First-principles data

We ran r2SCAN+U on Ni2MoO6 [Pbcn] and found that its E_form is -1.27 eV/atom. When CeThO4 [P-3m1, trigonal] is calculated with r2SCAN meta-GGA, the calculated density is 8.59 g cm⁻³, the energy relative to the most stable decomposition products is 70 meV/atom and the crystal binding energy relative to isolated atoms is 7.43 eV/atom. When Na3BO3 [R-3c] is calculated with r2SCAN meta-GGA, the magnetic moment per atom is 0.00 μB/atom. We ran r2SCAN+rVV10 on the (041) surface of YSi3 [Cmcm] and found that its electron work function is 4.39 eV. We ran r2SCAN meta-GGA on Sr4La2Bi2Mg3NiTa4O24 [P-1] and found that its compression modulus is 127 GPa. We ran HSE06 hybrid DFT on CaC2-II (remark: or more) and found that its smallest HSE06-calculated vertical energy difference between the electron band and the next band near the CB edge is 3 eV. We ran G0W0@r2SCAN on Ga3AlO6 [Pna21] and found that its calculated Eg^G₀W₀ is 5.69 eV. In experiments on Al0.5Ga1.5O3 (alloy, monoclinic beta, C2/m), the band gap is 5.15 eV (film, XPS energy loss onset). When Li3Ag2AuGa4Al2O12 [C2/m, monoclinic] is calculated with an optimally tuned hybrid with spin-orbit coupling, the calculated band gap Eg is 3.68 eV. When the (001) surface of Li2BaSiS4 [I-42m] is calculated with r2SCAN meta-GGA, the specific surface energy is 0.59 J m⁻². We ran r2SCAN meta-GGA on ScBO [P-3m1, trigonal] and found that its E_form is -2.13 eV/atom. When TiVMnFe (100) [F-43m, cubic] is calculated with r2SCAN meta-GGA, the specific surface energy is 2.26 J m⁻². When Zr19TiSb12N3Te [P312, trigonal] is calculated with r2SCAN meta-GGA, the magnetic moment per atom is 0.00 μB/atom. When RbCu2Ga3O6 [R-3m] is calculated with r2SCAN meta-GGA, the mean linear thermal expansion coefficient at 300 K within the full quasi-harmonic approximation (r2SCAN) is 9.3 ppm/°C, the proportion of the positive part of the thermal expansion coefficient α at 300 K cancelled by phonons with Grüneisen parameter γ < 0, from the r2SCAN functional is 1 %, the minimum principal CTE α_min at 300 K (r2SCAN) is 8.4 ppm/°C and the maximum coefficient of linear thermal expansion in any direction at 300 K (r2SCAN) is 9.2 ppm/°C. When Al31Bi2Sb15As16 [P1, triclinic] is calculated with HSEsol, the calculated band gap Eg is 0.82 eV. We ran rev-vdW-DF2 on AgCl [P63/mmc] and found that its volume per atom is 25.2 Å³ per atom. As measured, AgCl (Fm-3m) has a volume of 21.33 Å³/atom (diffraction). We ran r2SCAN meta-GGA on a neutral Y vacancy in Y2Os3Si5 [Pnnm] and found that its vacancy-induced Δμ_tot is 0.00 μB. When alpha-PbO2-type GeO2 [Pbcn] is calculated with r2SCAN+rVV10, the E_form is -1.87 eV/atom. When GeO2 (phase not stated) is measured, the formation enthalpy is -551 kJ/mol (298 K). We ran r2SCAN meta-GGA on Ba18NiHf8O36 [I4/mmm, tetragonal] (element: O) and found that its E_f(V_O) at the surface is 1.61 eV. We ran HSE06 hybrid DFT on Cs2Ba3Mo3Re2O20 [I41/a] and found that its calculated direct gap Eg^dir is 4.73 eV. We ran HSE06 hybrid DFT on AuInSe2 [R-3m, rhombohedral] and found that its calculated band gap Eg is 0.74 eV. When NaAlO2 [Cm, monoclinic] is calculated with r2SCAN meta-GGA, the calculated band gap Eg is 3.49 eV. When V_O[0] in InAlO3 [R3c, rhombohedral] is calculated with r2SCAN meta-GGA, the vacancy-induced Δμ_tot is 0.00 μB. We ran r2SCAN+rVV10 on Sb3Te2S2 (310) [C2/m, monoclinic] and found that its electron work function is 4.34 eV. We ran the study of adsorption in HSE06 (starting from r2SCAN's structures) on Zr3In (010) [Cmcm, orthorhombic] and found that its HSE06-calculated hydrogen adsorption energy ΔE_H is -0.59 eV.